Q: What does DFT-PBEsol give for Al1 Ga2 P3 (I-4m2, #119)?
A: The atomic volume is 20.2 Å3/atom.

Q: What does DFT-PBEsol give for Ge1 O8 Pb2 Si1 (Cmm2, #35) (+1% biaxial strain parallel to (010))?
A: The atomic volume is 11.3 Å3/atom.

Q: What does DFT-r2SCAN give for TaNbN2 (P3m1)?
A: The atomic volume is 13.1 Å3/atom.

Q: What does DFT-PBE give for As1 B2 In4 P5 (Pm, #6)?
A: The ΔHf is 0.00 eV/atom.

Q: What does DFT (LDA) give for In1 N1 (+3.6% shear deformation between [0001] and [1-100])?
A: The strain energy is 3.034 meV atom⁻¹ and the tangential stress is 1.776 GPa.

Task: estimate the DFT-PBE result for CoAg (P-6m2) (-3% uniaxial strain along [11-20], other dimensions held).
Answer: computed band gap Eg 0.00 eV

Task: estimate the AM05 result for SnGe7 (Pmm2).
Answer: ΔHf 0.02 eV/atom

Q: What does PBE+D3(BJ) give for P4 Sr3 (Fdd2, #43) (remark: doubtful)?
A: The reciprocal of the direction-averaged inverse hole effective mass is 1.220 mₑ.

Q: What does SCAN give for zircon-type ZrSiO4?
A: The computed band gap Eg is 5.22 eV.
As measured, it has a band gap of 7.1 eV (estimate from synchrotron-excited luminescence spectra).

Q: What does DFT-PBEsol give for hcp Pt?
A: The density of electronic states g(E) within roughly 0.2 eV on either side of the Fermi level is 1.859 states/eV per atom and the average Fermi velocity is 3.808 10⁵ m/s.

Q: What does DFT (LDA) give for Co1 Ir1 Ru1 Si6 (Imm2, #44) (remark: doubtful: it includes the strain energy of another functional's geometry)?
A: The ΔHf is -0.50 eV/atom.

Task: estimate the GFN1-xTB (tight binding) result for ordered Si0.5Ge0.5 (P3m1, #156) (ε_[11-20] = +3.6%, uniaxial).
Answer: lowest optical phonon frequency at Γ (imaginary shown as negative) 47.90 1/cm